- BaScP2O8 (P-3m1): MACE-MPA-0 (machine-learned potential) minimum optical phonon frequency ω_min at the Γ point (imaginary modes negative) 62.38 cm^-1
- ZrHfSnS6 (P3m1): BEEF-vdW minimum optical phonon frequency ω_min at the Γ point (imaginary modes negative) 12.44 cm^-1
- TiIr2Ge (Fm-3m): vdW-DF2 minimum optical phonon frequency ω_min at the Γ point (imaginary modes negative) -80.66 cm^-1
- Fe6ZnGe (P4/mmm): MACE-MPA-0 (machine-learned potential) minimum optical phonon frequency ω_min at the Γ point (imaginary modes negative) 133.2 cm^-1
- MnCu4Hg5 (P4/mmm): PET-OMat-S (machine-learned potential) minimum optical phonon frequency ω_min at the Γ point (imaginary modes negative) 32.24 cm^-1
- UPdAl (P-62m): SevenNet-0 (machine-learned potential) minimum optical phonon frequency ω_min at the Γ point (imaginary modes negative) 27.04 cm^-1
- Hf3Ni4Zn2 (C2/m): MACE-MPA-0 (machine-learned potential) minimum optical phonon frequency ω_min at the Γ point (imaginary modes negative) 44.92 cm^-1
- Au5NiP (P4/mmm): HSE06 hybrid DFT minimum optical phonon frequency ω_min at the Γ point (imaginary modes negative) 48.44 cm^-1
- Pd5Cu2Sb (I4/mmm): PET-OMat-S (machine-learned potential) minimum optical phonon frequency ω_min at the Γ point (imaginary modes negative) 93.69 cm^-1
- Pd9InSn2 (P4/mmm): SevenNet-0 (machine-learned potential) minimum optical phonon frequency ω_min at the Γ point (imaginary modes negative) 52.78 cm^-1
- Ti5MoRh4 (P4/mmm): DFT (PBEsol) minimum optical phonon frequency ω_min at the Γ point (imaginary modes negative) 54.10 cm^-1
- ordered In0.5Al0.5P (P-4m2), +1% uniaxial strain along [001]: DFT (PBEsol) minimum optical phonon frequency ω_min at the Γ point (imaginary modes negative) 97.04 cm^-1, mean clamped-ion dielectric constant 9.563, n_avg (long-wavelength limit, mean over directions) 3.092; vs experiment: In0.5Al0.5P (alloy, F-43m): refractive index = 2.9251 (film, at 1735.21 nm, spectroscopic ellipsometry at 1.735 µm)
- Mg2SnCdTe4 (C2/m): DFT (PBEsol) minimum optical phonon frequency ω_min at the Γ point (imaginary modes negative) 51.03 cm^-1
- SrMgAg2Au3 (C2): DFT (PBEsol) minimum optical phonon frequency ω_min at the Γ point (imaginary modes negative) 54.97 cm^-1
- aluminum monoselenide, 2D sheet, +1% biaxial strain in its plane: r2SCAN meta-GGA minimum optical phonon frequency ω_min at the Γ point (imaginary modes negative) 64.25 cm^-1
- HfTaAg (P4/nmm): DFT (PBEsol) minimum optical phonon frequency ω_min at the Γ point (imaginary modes negative) 75.53 cm^-1
- Mg2AlSi2 (Immm): DFT (PBEsol) minimum optical phonon frequency ω_min at the Γ point (imaginary modes negative) 116.2 cm^-1
- TbPtP (F-43m): r2SCAN meta-GGA minimum optical phonon frequency ω_min at the Γ point (imaginary modes negative) 117.1 cm^-1
- BaTaAs2 (P63/mmc): SevenNet-l3i5 (machine-learned potential) minimum optical phonon frequency ω_min at the Γ point (imaginary modes negative) 38.94 cm^-1
- C10H12N2 (Cc), at 1.5 GPa: rVV10 minimum optical phonon frequency ω_min at the Γ point (imaginary modes negative) 29.48 cm^-1
- Ca2Ag3Ga (R-3m): SevenNet-l3i5 (machine-learned potential) minimum optical phonon frequency ω_min at the Γ point (imaginary modes negative) 54.19 cm^-1
- Hf2Rh6C (Fm-3m): DFT (PBEsol) minimum optical phonon frequency ω_min at the Γ point (imaginary modes negative) 97.73 cm^-1
- Au2PbGa2 (P63/mmc): HSE06 hybrid DFT minimum optical phonon frequency ω_min at the Γ point (imaginary modes negative) 25.29 cm^-1
- ZrPdSi (P-62m): DFT (PBEsol) minimum optical phonon frequency ω_min at the Γ point (imaginary modes negative) 97.90 cm^-1